{"formula": "tetragonal CdSiN2", "sg": "No. 122", "xc": "DFT-r2SCAN", "magnetic moment [μB per atom]": 0.00}
{"formula": "rhombohedral Mg2InRuO6", "sg": "No. 146", "xc": "DFT-r2SCAN", "density [g/cm³]": 5.45, "cohesive energy [eV/atom]": 4.93}
{"formula": "(10-10) hexagonal Zr2GaC surface", "sg": "No. 194", "xc": "DFT-r2SCAN", "work function [eV]": 3.35}
{"formula": "(0001) hexagonal Ca4Mg3H14 surface", "sg": "No. 189", "xc": "DFT-r2SCAN", "surface energy [J/m²]": 0.71}
{"formula": "V6WO12", "sg": "R-3", "xc": "DFT-r2SCAN", "largest atomic moment [μB]": 1.45, "magnetisation [T]": 0.00, "lead of parallel spins over the best other order [meV per magnetic atom]": -5}
{"formula": "orthorhombic FePtInO5", "sg": "No. 55", "xc": "r2SCAN+U", "largest atomic moment [μB]": 3.85, "magnetisation [T]": 0.00, "lead of parallel spins over the best other order [meV per magnetic atom]": -17}
{"formula": "triclinic HgSiSF6", "sg": "No. 2", "xc": "DFT-r2SCAN", "volume [Å³ per atom]": 13.7}
{"formula": "orthorhombic Ni2Sb2Se5", "sg": "No. 36", "xc": "r2SCAN+rVV10", "magnetic moment [μB per atom]": 0.00}
{"formula": "tetragonal AgTiVO5", "sg": "No. 139", "xc": "DFT-r2SCAN", "formation energy [eV per atom]": -2.22}
{"formula": "tetragonal LiBH4", "sg": "No. 86", "xc": "DFT-r2SCAN", "magnetic moment [μB per atom]": 0.00}
{"formula": "orthorhombic Ru4B", "sg": "No. 57", "xc": "DFT-r2SCAN", "magnetic moment [μB per atom]": 0.00}
{"formula": "orthorhombic ordered GaAs0.6P0.4", "sg": "No. 36", "xc": "HSE06, with r2SCAN's spin-orbit correction", "calculated band gap in the cell [eV]": 1.59, "experiment": "GaAs0.6P0.4 (alloy, F-43m): band gap = 1.91 eV (300 K)"}